| Crystal | Symmetry | System | Method | Remark | Result | experimental value |
|---|---|---|---|---|---|---|
| LuSbO3 | R3m, no. 160 | - | DFT (PBEsol) | - | conduction-band effective mass 0.66 m_0 | - |
| NbMoSi2C4 | P3m1 | P3m1 order with 20% unlike pairs | hybrid DFT (HSE06) | doubtful: it includes the strain energy of another functional's geometry | E_form 0.14 eV atom⁻¹ | - |
| HgAl2Po4 | I-4, no. 82 | under biaxial strain of +3% in the (001) plane | hybrid DFT (HSE06) | - | ε⊥ (normal to the (001) plane) -3.466 % | - |
| Ta3Ru | P4/mmm, no. 123 | under biaxial strain of +0.75% in the (001) plane | MACE-MPA-0 (machine-learned potential) | - | energy difference ΔE with respect to the unstrained lattice 2.617 meV per atom; mean in-plane stress σ∥ (positive = tensile) 3.267 GPa | - |
| NaAuH2S2 | Pm | - | SCAN | - | conduction-band effective mass 0.26 m_0 | - |
| SrGaSiH | P3m1, no. 156 | under biaxial strain of -2.4% in the (10-10) plane | hybrid DFT (HSE06) | - | conduction-band effective mass 0.28 m_0 | - |
| L12 Pd3Sn | - | under biaxial strain of -3% in the (111) plane | DFT (PBEsol) | - | mean atomic volume 15.2 A^3/atom | unstrained Pd3Sn (Pm-3m): volume 15.61 Å³/atom (diffraction) |
| PbGe3 | I-42d, no. 122 | - | hybrid DFT (HSE06) | - | theoretical band gap 0.00 eV | - |
| ordered Ga0.4Al0.6As | Cm, no. 8 | - | PET-OMAD-S (machine-learned potential) | - | G_VRH 36.45 GPa; Young's modulus E in the Hill approximation 92.29 GPa; Poisson's ratio (Voigt–Reuss–Hill average) 0.266; empirically estimated Vickers hardness 5.504 GPa; polycrystalline longitudinal elastic wave velocity vl 5.141 km/s; S-wave velocity of the polycrystalline material 2.903 km/s | - |
| ordered ZrI2.5Br0.5 | Amm2, no. 38 | - | r2SCAN+D3(BJ)-ATM | - | theoretical lowest direct bandgap 0.361 eV | - |
| MnSe5F | P1 | - | r2SCAN+rVV10 | - | theoretical band gap 0.00 eV | - |
| IrCo3Ni | Imm2, no. 44 | (010) in-plane biaxial strain of +2%, no out-of-plane cell relaxation | hybrid DFT (HSE06) | - | theoretical band gap 0.00 eV | - |
| ordered Ba0.5Sr0.5AsO3 | Cm, no. 8 | - | DFT (LDA) | doubtful: it includes the strain energy of another functional's geometry | E_form -2.31 eV atom⁻¹ | - |
| Ga2AlP3 | Cm, no. 8 | at a pressure of 3 GPa | DFT (r2SCAN) | doubtful | conduction-band effective mass 0.29 m_0 | - |
| Cu3LaAs2 | P-3m1, no. 164 | - | DFT (PBEsol) | - | lowest optical phonon frequency at Γ (imaginary shown as negative) 80.06 cm⁻¹; 589 nm reflectivity 51.15 %; 589 nm refractive index 3.722; imaginary part of the refractive index at 589 nm 2.860; 193 nm refractive index 1.891; imaginary part of the refractive index at 193 nm 2.100 | - |
| CoNi3Cu2 | P3m1, no. 156 | -1.2% uniaxial strain parallel to [11-20] | mBEEF | - | net magnetization 0.62 μB/atom | - |